Simulation summary

crystal, space group, system, functional, result, experiment
tetragonal iron cobalt aluminum silicide (Fe₂Co₂Al₃Si), P4/mmm, P4/mmm order with 17% unlike pairs, DFT (PBEsol), lattice constant a 2.814 Å; lattice constant c 22.48 Å; density 6.317 g/cm³; mean distance to the nearest neighbour 2.404 Å, -
trigonal intermetallic Ni₂AgIn₂, P3m1, -, DFT (PBEsol), lattice constant a 4.284 Å; lattice constant c 5.233 Å; density 9.080 g/cm³; mean distance to the nearest neighbour 2.561 Å, -
monoclinic B₂S₂O₉, C2, at 1.5 GPa, HSE06+D3, lattice constant a 7.751 Å; lattice constant b 4.152 Å; lattice constant c 8.366 Å; density 2.845 g/cm³; mean distance to the nearest neighbour 1.432 Å; shortest distance from S to its first shell of neighbours 1.389 Å, "B2S2O9 (C2): a = 7.76, b = 4.166, c = 8.613 Å (quoted from Logemann and Wickleder, on the paper's own axes)"
monoclinic Ti₆C₅S, C2/m, at 3 GPa, r2SCAN meta-GGA, lattice constant a 5.434 Å; lattice constant b 9.394 Å; lattice constant c 5.411 Å; density 4.844 g/cm³; mean distance to the nearest neighbour 2.120 Å; shortest distance from Ti to its first shell of neighbours 2.068 Å, -
rhombohedral Sn₅STe₄, R3̄m, -, r2SCAN meta-GGA, lattice constant a 4.431 Å; lattice constant c 53.99 Å; density 6.165 g/cm³; mean distance to the nearest neighbour 3.108 Å; shortest distance from S to its first shell of neighbours 2.964 Å; longest distance from S to its first shell of neighbours 2.964 Å, -
cubic barium lutetium oxide (BaLu₂O₄), Fd3̄m, -, r2SCAN meta-GGA, lattice constant a 9.806 Å; density 7.766 g/cm³; mean distance to the nearest neighbour 2.294 Å, -
orthorhombic intermetallic La₄Pt₃Au, Pmm2, -, DFT (PBEsol), lattice constant a 3.950 Å; lattice constant b 4.568 Å; lattice constant c 11.02 Å; density 11.17 g/cm³; mean distance to the nearest neighbour 2.990 Å, -
Mg2Hg3SSe4, R3m, -, r2SCAN meta-GGA, lattice constant a 4.273 Å; lattice constant c 52.14 Å; density 6.032 g/cm³; mean distance to the nearest neighbour 2.593 Å, -